DFT results

ordered Cd₀.₅Zn₀.₅O (P3m1), -1.2% biaxial strain in the (0001) plane
functional: PBE
remark: without LO-TO splitting
highest zone-center phonon: 530 cm⁻¹

ScBiFe2O6 (R3)
functional: CHGNet 0.3.0 (machine-learned potential)
remark: without LO-TO splitting
highest zone-center phonon: 574 cm⁻¹

InNiAu₂ (Pmmm)
functional: PBE
remark: without LO-TO splitting
highest zone-center phonon: 181 cm⁻¹

NaCl-type silver monoiodide
functional: PBE
remark: without LO-TO splitting
highest zone-center phonon: 49 cm⁻¹
experiment: AgI (P63mc): highest zone-centre phonon 112 cm⁻¹ (nanostructure, Raman scattering)

NiRuMnGe (F4̄3m)
functional: PBEsol
remark: without LO-TO splitting
highest zone-center phonon: 245 cm⁻¹

Al₄GeO₈ (C2/m)
functional: MACE-MPA-0 (machine-learned potential)
remark: without LO-TO splitting
highest zone-center phonon: 835 cm⁻¹

ZnCd₂S₃ (Imm2), at 3 GPa
functional: r2SCAN+D4
remark: without LO-TO splitting
highest zone-center phonon: 340 cm⁻¹

Al₂CTe (R3m), +3% shear strain between [1-100] and [0001]
functional: PET-OMat-S (machine-learned potential)
remark: without LO-TO splitting
highest zone-center phonon: 676 cm⁻¹

ordered In₀.₅Ga₀.₅Sb (P3m1)
functional: PBE
remark: without LO-TO splitting
highest zone-center phonon: 195 cm⁻¹

BiCaSr (I4/mmm)
functional: SevenNet-0 (machine-learned potential)
remark: without LO-TO splitting
highest zone-center phonon: 149 cm⁻¹

rhombohedral dibismuth triselenide
functional: PBE+D3(BJ)
remark: without LO-TO splitting
highest zone-center phonon: 179 cm⁻¹
experiment: highest zone-centre phonon 177.7 cm⁻¹ (4 K, Raman scattering)

molybdenum(IV) selenide, free-standing 2D crystal, +1% uniaxial strain along a shortest lattice vector, other dimensions held
functional: Stillinger-Weber (force field)
remark: without LO-TO splitting
highest zone-center phonon: 404 cm⁻¹

zirconium(IV) selenide (P3̄m1), -3% uniaxial strain along [11-20]
functional: GFN1-xTB (tight binding)
remark: doubtful: it relaxed to a cell whose proportions differ from the given one's by over 8%; without LO-TO splitting
highest zone-center phonon: 199 cm⁻¹

hcp Co (P63/mmc), +1.6% biaxial strain in the (0001) plane, other dimensions held
functional: PBE
remark: without LO-TO splitting
highest zone-center phonon: 216 cm⁻¹

Sc₂Ca₂CAs₂ (P6̄m2), +3.6% uniaxial strain along [0001], other dimensions held
functional: r2SCAN
remark: without LO-TO splitting
highest zone-center phonon: 380 cm⁻¹

AgCuGeTe3 (Cm)
functional: PBE
remark: without LO-TO splitting
highest zone-center phonon: 202 cm⁻¹

PdPtGeSi (Pmn2₁)
functional: PET-OMat-S (machine-learned potential)
remark: without LO-TO splitting
highest zone-center phonon: 354 cm⁻¹

Zn₄MgCaAs₄ (P2/m), +1.5% shear strain between [100] and [010]
functional: PET-MAD-S 1.6+D3(BJ) (machine-learned potential)
remark: without LO-TO splitting
highest zone-center phonon: 235 cm⁻¹

ordered HgS₀.₅Se₀.₅ (Pmc2₁)
functional: PBEsol
remark: without LO-TO splitting
highest zone-center phonon: 259 cm⁻¹

NiMoWTa (F4̄3m)
functional: MACE-MPA-0 (machine-learned potential)
remark: without LO-TO splitting
highest zone-center phonon: 187 cm⁻¹

ScYSi₂O₇ (C2)
functional: PBEsol
remark: without LO-TO splitting
highest zone-center phonon: 1042 cm⁻¹

Sc2Ru3Co3C2 (P-4m2)
functional: PBE
remark: without LO-TO splitting
highest zone-center phonon: 690 cm⁻¹

Cu₂AsBr (R3m)
functional: LDA
remark: without LO-TO splitting
highest zone-center phonon: 290 cm⁻¹

SnSiC2 (P63mc)
functional: PBE
remark: without LO-TO splitting
highest zone-center phonon: 857 cm⁻¹